We ran DFT (PBE) on orthorhombic O6Pb2RuSn in Pmm2, No. 25 and found that its mean atomic volume is 13.6 Å^3/atom.
When high quartz (O2Si) is calculated with SCAN, the mean atomic volume is 13.6 Å^3/atom. In experiments on O2Si (P6222), the volume is 13.23 Å³/atom (diffraction).
When Bi2Te2S in R3m is calculated with r2SCAN+rVV10, the mean atomic volume is 31.7 Å^3/atom. In the lab, Bi2Te2S (R-3m) shows a volume of 32.48 Å³/atom (diffraction).
We ran PET-MAD-S 1.6 (machine-learned potential) on GaAlO3 in P21 and found that its mean atomic volume is 13.8 Å^3/atom.